First-principles data

Formula  Symmetry  Case  Functional  Remark  Result  measured
In2HfBr2I4  C2/m  -  HSE12s  -  calculated minimum vertical band gap 2.889 eV  -
YCrCo6  #123  -  DFT-r2SCAN  doubtful  magnetic moment per atom 0.56 μB/atom  -
cubic cesium lead bromide  #221  [110] axis strained uniaxially by +1%  PET-MAD-S 1.6 (machine-learned potential)  -  V/N 42.0 A^3/atom  unstrained CsPbBr3 (Pm-3m): volume = 40.45 Å³/atom (diffraction)
NaAlS2  #160  -  DFT-PBEsol  -  minimum optical phonon frequency ω_min at the Γ point (imaginary modes negative) 94.61 cm⁻¹; average high-frequency dielectric constant 5.091; onset energy of strong light absorption (abs. coeff. 10/μm) 3.500 eV; optical reflectance for 589 nm light 19.55 %; optical constant n at 589 nm 2.585; k (589 nm) 0.000  -